{"compound": "Ba2Cu2BiAs", "space_group": "P-6m2", "system": "1 + 1 superlattice", "method": "EV93", "density of electronic states g(E) within roughly 0.4 eV on either side of the Fermi level [states/eV per atom]": 0.252}
{"compound": "aluminum antimonide (AlSb)", "space_group": "P42/mnm", "method": "HSE06", "ΔE_f [eV/atom]": -0.2, "lab value": "AlSb (F-43m): formation enthalpy -50.4 kJ/mol"}
{"compound": "TaSe2", "space_group": "R-3m", "method": "r2SCAN+rVV10", "density of electronic states g(E) within roughly 0.4 eV on either side of the Fermi level [states/eV per atom]": 0.468}
{"compound": "CoPdPt6Ge4", "space_group": "Pm", "method": "optB88-vdW", "remark": "doubtful: it includes the strain energy of another functional's geometry", "ΔE_f [eV/atom]": -0.3}
{"compound": "SrPbH2O2ClBr", "space_group": "P3m1", "system": "1 + 1 superlattice", "method": "r2SCAN", "CBM effective mass [m_e]": 0.51}
{"compound": "AuAlZn", "space_group": "P4/nmm", "system": "1 + 1 superlattice", "method": "LDA", "density of electronic states g(E) within roughly 0.4 eV on either side of the Fermi level [states/eV per atom]": 0.341}
{"compound": "TiCoPtAl", "space_group": "Pmma", "method": "PBEsol", "remark": "doubtful: the average over energy may be far from the value at the Fermi level itself, and can even change the other way", "density of electronic states g(E) within roughly 0.4 eV on either side of the Fermi level [states/eV per atom]": 0.747}
{"compound": "Bi2TaNbO8", "space_group": "P2", "system": "1 + 1 superlattice", "method": "DD-r2SCANH", "theoretical band gap [eV]": 3.8}
{"compound": "IrRuO4", "space_group": "P21/c", "system": "1 + 1 superlattice", "method": "MS-PBEl", "density of electronic states g(E) within roughly 0.4 eV on either side of the Fermi level [states/eV per atom]": 0.552}
{"compound": "ScSeF", "space_group": "P4/nmm", "method": "LDA", "CBM effective mass [m_e]": 0.52}
{"compound": "Ti2MgZnGa2", "space_group": "P-6m2", "system": "1 + 1 superlattice", "method": "r2SCAN", "Debye temperature derived from elastic moduli [K]": 472.4}
{"compound": "Ti3V3MoFe", "space_group": "R-3", "system": "2 + 2 superlattice", "method": "r2SCAN", "ΔE_f [eV/atom]": 0.1}